1. C<sub>9</sub>H<sub>9</sub>Br<sub>2</sub>CuN<sub>2</sub> (No. 12): HSE06+SOC (remark: The electrons are so heavy that they may hop rather than move in bands, which the calculation assumes) undoped conductivity over relaxation time (third, 600 K) 1.4e-05 ×10¹⁸ per Ω m s
2. Ba<sub>2</sub>Mg<sub>6</sub>RhZn (No. 166): DFT-r2SCAN formation energy -0.18 eV/atom
3. La<sub>3</sub>Ir<sub>2</sub>Cu<sub>4</sub> (No. 12): DFT-r2SCAN field gradient Vzz (Ir) 22.5 ×10²¹ V/m², field gradient's asymmetry (Ir) 0.46, quadrupole coupling size (Ir) 444 MHz, highest NQR line (Ir) 230 MHz
4. CuAu-ordered Ga<sub>0.5</sub>Al<sub>0.5</sub>As (No. 115), Al<sub>i</sub>: r2SCAN with HSE06 band edges (remark: further charges may be stable) zero phonon line (electron capture at charge +3) 1.29 eV, relaxation energy (electron capture at charge +3) 0.08 eV, emission peak if radiative (electron capture at charge +3) 1.21 eV, emission width at 300 K (electron capture at charge +3) 0.15 eV
5. kyanite-type Al<sub>2</sub>GeO<sub>5</sub>, Al<sub>Ge</sub>, Wyckoff 2i, x = 0.31, y = 0.29, z = 0.67, growth conditions giving the defect its lowest formation energy: r2SCAN with HSE06 band edges (remark: further charges may be stable) formation energy with Fermi level at valence band top (charge 0) 1.61 eV, formation energy with Fermi level at valence band top (charge -1) 3.42 eV
6. C<sub>34</sub>H<sub>22</sub>S<sub>4</sub> (No. 12): r2SCAN+rVV10 shifted to the HSE06 gap onset of direct absorption at 10 per μm 1.77 eV
7. MgTiIrPt (No. 119): DFT-r2SCAN field gradient Vzz (Ir) 8.70 ×10²¹ V/m², field gradient's asymmetry (Ir) 0.00, quadrupole coupling size (Ir) 172 MHz, highest NQR line (Ir) 85.8 MHz
8. Sb<sub>2</sub>O<sub>5</sub> (diantimony pentoxide) (No. 15): revTPSS formation energy -1.30 eV/atom; vs experiment: formation enthalpy = -971.9 kJ/mol (298 K, Barin thermochemical tables)
9. Cs<sub>2</sub>HgPuCl<sub>6</sub> (No. 59): r2SCAN+rVV10 quadrupole coupling size (Hg) 40.4 MHz, highest NQR line (Hg) 22.2 MHz
10. RbOsIrP<sub>2</sub> (No. 119): DFT-r2SCAN field gradient Vzz (Os) 18.3 ×10²¹ V/m², field gradient's asymmetry (Os) 0.00
11. Ge(100) on top of InGaSb<sub>2</sub>(001) [zincblende (100)]: r2SCAN+rVV10 with HSE06 band edges (remark: this method missed its lab check) valence offset (film less substrate) 0.04 eV, conduction offset (film less substrate) 0.62 eV
12. La2Mg4IrPt (Amm2), 193Ir Mössbauer spectrum: DFT-r2SCAN quadrupole splitting (Ir) 4.73 mm/s, field gradient Vzz (Ir) 26.8 ×10²¹ V/m², field gradient's asymmetry (Ir) 0.97
13. LaTi<sub>2</sub>Pt<sub>2</sub> (No. 139): DFT-r2SCAN field gradient Vzz (Pt) -16.9 ×10²¹ V/m², field gradient's asymmetry (Pt) 0.00
14. a-Sb<sub>15</sub>Se<sub>51</sub>S<sub>34</sub>: r2SCAN with HSE06's shift refractive index at 1550 nm 2.520
15. Rb3AuH (P21/m): r2SCAN+rVV10 net magnetic moment 0.00 μB/atom
16. In<sub>0.25</sub>Ga<sub>0.75</sub>P<sub>0.4375</sub>Sb<sub>0.5625</sub>/InP heterojunction on InP(001): HSE06+SOC (remark: the electron barrier from the first layer into the second and hole barrier from the first layer into the second missed their lab checks) electron barrier from the first layer into the second -0.309 eV
17. a-Si<sub>0.79</sub>La<sub>0.21</sub>O<sub>0.686</sub>N<sub>0.806</sub>: r2SCAN+U with HSE06's shift (remark: a learned potential made the glass) calculated Tauc gap 4.672 eV, refractive index at 633 nm 1.918
18. ordered W<sub>0.5</sub>Mo<sub>0.5</sub>Se<sub>1.5</sub>S<sub>0.5</sub> (No. 187): r2SCAN+SOC valence spin splitting 490 meV
19. CuS(0001)/Ge<sub>2</sub>Sb<sub>2</sub>Te<sub>5</sub>(0001) stack: r2SCAN+rVV10 shortest distance across 2.81 Å, interface dipole 0.73 eV
20. MnSbF<sub>4</sub> (No. 141): r2SCAN+SOC magnetic anisotropy constant -0.077 MJ/m³, magnetic anisotropy energy -0.046 meV per magnetic atom
21. U<sub>2</sub>SiO<sub>8</sub>·2H<sub>2</sub>O (No. 70): DFT-r2SCAN hole polaron mass 10 m_e
22. Pt<sub>3</sub>AgB (No. 187): DFT-r2SCAN field gradient Vzz (Pt) -12.1 ×10²¹ V/m², field gradient's asymmetry (Pt) 0.14
23. V<sub>5</sub>ZnAl<sub>4</sub> (No. 123): DFT-r2SCAN energy above hull 38 meV/atom
24. Sr<sub>5</sub>IrAg (No. 15): DFT-r2SCAN field gradient Vzz (Ir) -3.82 ×10²¹ V/m², field gradient's asymmetry (Ir) 0.96, quadrupole coupling size (Ir) 75.4 MHz, highest NQR line (Ir) 43.1 MHz
25. Y<sub>3</sub>CuSe<sub>6</sub> (No. 11): r2SCAN shifted to the HSE06 gap refractive index at 589 nm 2.95
26. Sm<sub>5</sub>Tl<sub>3</sub> (No. 140): DFT-r2SCAN formation energy -0.46 eV/atom
27. TaFeIrAl (No. 216), 193Ir Mössbauer spectrum: DFT-r2SCAN quadrupole splitting (Ir) -0.19 mm/s, field gradient Vzz (Ir) -1.25 ×10²¹ V/m², field gradient's asymmetry (Ir) 0.00
28. BaSbO<sub>2</sub>Cl (No. 63), Te<sub>Sb</sub>: r2SCAN with HSE06 band edges (remark: further charges may be stable) transition level above valence band (+1/-1) 2.69 eV, transition level below conduction band (+1/-1) 1.29 eV
29. GeSb2Te4 (R3m), Ni on Ge's site: DFT-HSE06 transition level above valence band (0/-1) 0.16 eV, transition level below conduction band (0/-1) 0.24 eV
30. NbNiB3 (Cmcm): DFT-r2SCAN elastic constant (C55) 140 GPa, elastic constant (C66) 93.2 GPa
31. Pb3Li14Rb2O14 (Immm), rubidium on the lithium site, Wyckoff position 16o (0.23, 0.34, 0.13), growth conditions most favorable for the defect: r2SCAN with HSE06 band edges formation energy with Fermi level at valence band top (charge +1) 1.25 eV, formation energy with Fermi level at valence band top (charge 0) 2.31 eV, formation energy with Fermi level at valence band top (charge -1) 5.80 eV
32. Ca<sub>4</sub>PdN<sub>2</sub> (No. 63), V<sub>N</sub>: DD-RSH-CAM (remark: further charges may be stable) transition level above valence band (+2/+1) 0.14 eV, transition level below conduction band (+2/+1) 0.58 eV